With PBEsol, we obtain for TlIn4Cl2Br3 (C2/m) a V/N of 33.0 Å³/atom.

With rigid-ion Morse (force field), we obtain for tetragonal strontium stannate a V/N of 13.4 Å³/atom. In the lab, SrSnO3 (Pnma) shows a volume of 13.07 Å³/atom (diffraction).

With r2SCAN, we obtain for TlSe-type In0.5Ga0.5Te a V/N of 30.9 Å³/atom.

Calculations on Ni6SiGa (P4/mmm) with r2SCAN yield a V/N of 10.7 Å³/atom.

With PBEsol, we obtain for HfNb3N4 (I4/mmm) a V/N of 10.7 Å³/atom.

Calculations on Ti6Al2C (titanium aluminum carbide) (P4/mmm) with HSE06 yield a V/N of 15.3 Å³/atom.

Calculations on Pb3SnS2Se2 (Cmmm) (at 6 GPa) with LDA yield a V/N of 23.6 Å³/atom.

With r2SCAN, we obtain for MgCdZn3SSe4 (Cm) a V/N of 23.9 Å³/atom.